Calculated properties

Task: estimate the revTPSS result for Ti<sub>4</sub>CN<sub>2</sub>O in P2/m, #10 (remark: doubtful: it includes the strain energy of another functional's geometry).
Answer: energy of formation -1.85 eV/atom

Q: What does AM05+U give for MnTe in Cmc21 (-1.2% biaxial strain in the (100) plane)?
A: The net moment is 0.00 μB/atom.

Task: estimate the BLYP result for thenardite-type Ag<sub>2</sub>SO<sub>4</sub> (remark: doubtful: it includes the strain energy of another functional's geometry).
Answer: energy of formation -0.77 eV/atom
Experiment gives it a formation enthalpy of -716 kJ/mol (298.15 K, evaluated thermochemical table).

Task: estimate the CHGNet 0.3.0+D3(BJ) (machine-learned potential) result for ordered Ga<sub>2</sub>Te<sub>1.5</sub>Se<sub>1.5</sub> in P1, #1 (pressurized to 2 GPa).
Answer: volume 25.2 Å³/atom

Task: estimate the HSE06 result for Mg<sub>2</sub>PbSiSb<sub>4</sub> in I-4, #82 (biaxially strained by -0.8% in the (001) plane).
Answer: theoretical smallest direct gap 0.841 eV, energy relative to the unstrained cell 0.732 meV/atom and mean in-plane stress, positive in tension -0.441 GPa

Task: estimate the LDA result for LiHfIrGe in F-43m.
Answer: static permittivity 26.3

Task: estimate the r²SCAN result for Al<sub>4</sub>NP<sub>2</sub>As in Pm, #6.
Answer: mean distance from Al to its nearest neighbour 2.068 Å

Q: What does r²SCAN give for SrPdTe in F-43m?
A: The energy of formation is -1.16 eV/atom.

Q: What does r²SCAN give for phenacite-type Ge<sub>3</sub>N<sub>4</sub>?
A: The lattice constant a is 8.051 Å, the lattice constant c is 3.083 Å, the density is 5.256 g/cm³, the mean distance to the nearest neighbour is 1.836 Å and the shortest distance from Ge to another atom is 1.833 Å.
In the lab, it shows a = 8.032 Å (powder diffraction). In the lab, Ge3N4 (hexagonal) shows a density of 5.25 g/cm³ (powder, 298 K).

Q: What does PBEsol give for Mg6AgGa in I4/mmm?
A: The bulk modulus is 45 GPa.

Task: estimate the LDA result for ordered MgIn<sub>1.5</sub>Ga<sub>0.5</sub>O<sub>4</sub> in R-3m, #166 (biaxially strained by -3.6% in the (11-20) plane).
Answer: theoretical band gap 2.11 eV

Q: What does PBEsol give for W<sub>3</sub>TiC<sub>4</sub> in Cmmm, #65?
A: The density is 13.28 g/cm³, the mean distance to the nearest neighbour is 2.156 Å, the lattice constant a is 6.117 Å, the lattice constant b is 8.639 Å, the lattice constant c is 3.063 Å and the mean distance from the W site to its 6 nearest neighbours is 2.166 Å.

Q: What does PET-OMat-S (machine-learned potential) give for Rh<sub>3</sub>Al<sub>2</sub>In in P4/mmm, #123?
A: The energy of formation is -0.84 eV/atom.

Task: estimate the r²SCAN result for ordered ZnS<sub>0.5</sub>Te<sub>0.5</sub> in I-42d, #122.
Answer: density 5.088 g/cm³, mean distance to the nearest neighbour 2.428 Å, lattice constant a 5.750 Å, lattice constant c 11.47 Å and mean distance from the Zn site to its 4 nearest neighbours 2.495 Å

Q: What does HSE06 give for In<sub>4</sub>Sn<sub>3</sub>Pb in C222, #21?
A: The theoretical band gap is 0.00 eV.

Task: estimate the PBEsol result for ordered Mg<sub>0.75</sub>Cd<sub>0.25</sub>O in C2/m, #12.
Answer: static permittivity 13.8

Task: estimate the r²SCAN result for BaSrMgP2 in Cm.
Answer: volume 28.9 Å³/atom

Q: What does MS-B86bl give for Hf<sub>2</sub>Nb<sub>3</sub>Pt in R-3m, #166?
A: The energy of formation is -0.38 eV/atom.

Q: What does r²SCAN give for GaScIn2N4 in Cm (-1% biaxial strain in the (100) plane)?
A: The energy relative to the unstrained cell is 3.299 meV/atom and the mean in-plane stress, positive in tension is -4.659 GPa.

Q: What does PBEsol give for LiAgZnSiSe<sub>4</sub> in I-4, #82 (remark: without LO-TO splitting)?
A: The top optical phonon is 421 cm-1.

Task: estimate the PBEsol result for Ti<sub>6</sub>Al<sub>3</sub>C<sub>2</sub>N in Cm, #8.
Answer: lowest optical phonon at the zone centre (negative if imaginary) 170.6 cm⁻¹

Q: What does LDA give for CaPd<sub>2</sub>Ga<sub>3</sub> in P6/mmm, #191?
A: The density of states within about 0.2 eV of the Fermi level is 0.481 states/eV per atom.

Q: What does PBEsol give for OsSi4P4 in P1 (-3% uniaxial strain along [010])?
A: The theoretical band gap is 1.14 eV.

Task: estimate the PBEsol result for YTlS<sub>2</sub> in C2/m, #12.
Answer: volume 25.0 Å³/atom